Simulation summary

[DFT-PBEsol] Sn3PbS8 [#148]: mean atomic volume = 25.7 Å³ per atom
[BEEF-vdW] FeB-type TiSi [#62], (001) plane strained biaxially by -1%: mean atomic volume = 14.6 Å³ per atom
[DFT-PBEsol] ScZrInGa [#99]: mean atomic volume = 19.7 Å³ per atom
[r2SCAN+D3(BJ)-ATM] Li2HfO3 [#12]: mean atomic volume = 10.0 Å³ per atom
[DFT-r2SCAN] InGa6P7 [Imm2], +1.6% biaxial strain in the (001) plane: mean atomic volume = 21.3 Å³ per atom
[LAK] BaSrPBr [#160]: mean atomic volume = 35.3 Å³ per atom
[DFT-PBEsol] Zn3SSe2 [#156]: mean atomic volume = 21.3 Å³ per atom
[DFT-PBEsol] Li2Cd2PAs [#160]: mean atomic volume = 19.3 Å³ per atom
[HSE06+D3] Li2TiCl6 [#148]: mean atomic volume = 21.7 Å³ per atom
[DFT-HSE06] Si3C [#44]: mean atomic volume = 14.9 Å³ per atom
[PET-OMat-S (machine-learned potential)] TiMnCoSn [#216]: mean atomic volume = 14.0 Å³ per atom
[SevenNet-0 (machine-learned potential)] Ag2ZnCl4 [I-4]: mean atomic volume = 27.8 Å³ per atom
[DFT-PBEsol] TaAu [#129], m/n superlattice, m = 4, n = 4: mean atomic volume = 17.3 Å³ per atom
[r2SCAN+rVV10] FeNi3S4 [P-43m] (remark: doubtful): mean atomic volume = 16.7 Å³ per atom
[PET-OMat-S (machine-learned potential)] TaRhPt [#194]: mean atomic volume = 16.1 Å³ per atom
[DFT-PBEsol] CsAgSn2O3 [#5]: mean atomic volume = 22.5 Å³ per atom
[GFN1-xTB (tight binding)] zinc-blende BeSe [F-43m], -1.5% biaxial strain in the (001) plane: mean atomic volume = 16.7 Å³ per atom
[PET-OMat-S (machine-learned potential)] YSc2AlN4 [#65], (010) plane strained biaxially by +2.4%: mean atomic volume = 11.9 Å³ per atom
[HSEsol] MgYAu2 [#123]: mean atomic volume = 20.0 Å³ per atom
[PET-OMAD-S (machine-learned potential)] antiperovskite Sc3InN [#221]: mean atomic volume = 17.2 Å³ per atom [expt.: volume = 17.60 Å³/atom (diffraction)]
[TM] PbTe [#194], (11-20) plane strained biaxially by -1.2%: mean atomic volume = 34.0 Å³ per atom [expt.: unstrained PbTe (Fm-3m): volume = 33.90 Å³/atom (diffraction)]
[PET-MAD-S 1.6 (machine-learned potential)] WNbC [#164]: mean atomic volume = 13.2 Å³ per atom
[DFT-PBEsol] YbLuCo4 [#119] (remark: doubtful): mean atomic volume = 14.2 Å³ per atom
[PET-MAD-S 1.6 (machine-learned potential)] MgPd2Sn [#225]: mean atomic volume = 16.8 Å³ per atom
[DFT-r2SCAN] CdY2Ag [#123], (001) plane strained biaxially by -2.4%: mean atomic volume = 24.7 Å³ per atom
[PET-MAD-S 1.6 (machine-learned potential)] InGa2AlSb4 [#82], under uniaxial strain of +1% in the [110] direction: mean atomic volume = 30.6 Å³ per atom
[DFT-r2SCAN] NiMoO3 [R-3], +2% biaxial strain in the (0001) plane: mean atomic volume = 10.4 Å³ per atom
[MACE-MPA-0 (machine-learned potential)] PdNi2Zn [#123]: mean atomic volume = 12.7 Å³ per atom
[DFT (LDA)] PbSiGe6 [I-4]: mean atomic volume = 23.1 Å³ per atom
[r2SCAN+D3(BJ)] CB4Cl6O [#160], under 4.5 GPa: mean atomic volume = 17.3 Å³ per atom [expt.: CB4Cl6O (R3m) at ambient pressure: volume = 22.69 Å³/atom (292 K, diffraction)]
[PET-OMat-S (machine-learned potential)] Ba3SrTa2O9 [#164], (0001) plane strained biaxially by +2%: mean atomic volume = 16.3 Å³ per atom [expt.: unstrained Ba3SrTa2O9 (P63/mmc): volume = 16.34 Å³/atom (diffraction)]
[DFT-HSE06] AuCd2Ga [R3m]: mean atomic volume = 22.1 Å³ per atom